In experiments on Na2GeSe3 (P21/c), the band gap is 2.6 eV (absorption edge in optical transmission). Within HSE06, Na2GeSe3 (P21/c) is found to have a calculated band gap of 2.68 eV.